DFT results

DFT-r2SCAN run on hexagonal AgLaSb (P6_3/mmc) finished: volume = 26.9 Å³/atom
vdW-DF run on tetragonal SnMg3S4 (P4/mmm) finished: volume = 21.2 Å³/atom
DFT-r2SCAN run on orthorhombic SnAg3Ba (Fmm2) finished: volume = 26.1 Å³/atom
HISS run on trigonal Zn2Be4S3Se3 (P3m1) finished: volume = 17.4 Å³/atom
PET-MAD-S 1.6 (machine-learned potential) run on NiAuPb2 (P-3m1) finished: volume = 21.9 Å³/atom
PET-OMAD-S (machine-learned potential) run on SiO2 (Ama2) finished: volume = 15.4 Å³/atom; vs observed: SiO2 (P3221): volume 12.57 Å³/atom (diffraction)
DFT-r2SCAN run on orthorhombic SnHf3O8 (Immm) finished: volume = 12.5 Å³/atom
DFT-HSE06 run on rhombohedral Ba2SSe (R-3m), -0.8% uniaxial strain along [0001] finished: volume = 34.5 Å³/atom
DFT-HSE06 run on orthorhombic CdCu2SiS2Se2 (Fmm2), at 1 GPa finished: volume = 20.7 Å³/atom
DFT-HSE06 run on monoclinic Pb2Ge7Si (Cm) finished: volume = 25.7 Å³/atom
PET-OMat-S (machine-learned potential) run on trigonal Ta2N (P-31m) finished: volume = 13.5 Å³/atom
DFT-r2SCAN run on monoclinic Si4GeSn3 (P2) finished: volume = 25.5 Å³/atom
DFT-PBEsol run on rhombohedral HgCdO2 (R-3m) finished: volume = 16.2 Å³/atom; vs observed: HgCdO2 (C2/m): volume 15.04 Å³/atom (diffraction)
DFT-HSE06 run on orthorhombic TiHf4Sc (Amm2), -2.4% biaxial strain in the (100) plane finished: volume = 21.3 Å³/atom
DFT-r2SCAN run on GaInNAs (Pmn21) finished: volume = 18.7 Å³/atom
SevenNet-0 (machine-learned potential) run on monoclinic MgH4O2Br2 (C2/m) finished: volume = 16.3 Å³/atom
DFT-r2SCAN run on Sr2LaAgF8 (I4/mmm) finished: volume = 16.1 Å³/atom
HSEsol run on cubic GaMn (P2_13), at 15 GPa finished: volume = 13.0 Å³/atom
TPSS run on half-Heusler LiZnAs (F-43m) finished: volume = 17.3 Å³/atom
MACE-MPA-0 (machine-learned potential) run on rhombohedral Mo2N (R-3m), at 8 GPa finished: volume = 11.6 Å³/atom; vs observed: Mo2N (I41/amd) at ambient pressure: volume 11.76 Å³/atom (diffraction)
PET-OMat-S (machine-learned potential) run on NbTi3Si4 (Pmm2) finished: volume = 15.3 Å³/atom
EAM (force field) run on orthorhombic Mo5Ta (Cmmm), +2% biaxial strain in the (001) plane finished: volume = 16.3 Å³/atom
DFT (LDA) run on In2S2Te (R3m) finished: volume = 23.8 Å³/atom
DFT-r2SCAN run on tetragonal GaPd8 (I4/mmm) finished: volume = 14.8 Å³/atom